α-Ti3C2Si
functional: PBE
lattice constant a: 3.074 Å
cell parameter along the c axis: 17.74 Å
expt.: a = 3.06, c = 17.69 Å

cubic aluminum nitride (F-43m)
functional: PBE
average volume per atom: 10.7 A^3/atom
expt.: AlN (P63mc): volume 10.43 Å³/atom (diffraction)

Nb2Mo3 (C2/m), (100) surface, 13.0 Å film
functional: r2SCAN
mean nearest-neighbour (NN) spacing: 2.639 Å
height difference between the highest and lowest nuclei in the film: 11.33 Å
shortest interatomic distance d_min: 2.529 Å

Ge (germanium), (001) surface plane, d_slab = 7.1 Å, hydrogen termination
functional: PBEsol
centre-to-centre vertical distance between the film's highest and lowest atoms other than hydrogen: 5.591 Å
minimum interatomic distance excluding H atoms: 2.441 Å